Sn2GeSi (P3m1), +3% uniaxial strain along [0001], other dimensions held | LDA | calculated energy band gap: 0.00 eV
TiSrO3 (P4mm, no. 99) | revPBE | calculated energy band gap: 2.01 eV; vs expt.: TiSrO3 (Pm-3m): band gap 3.22 eV (ellipsometry)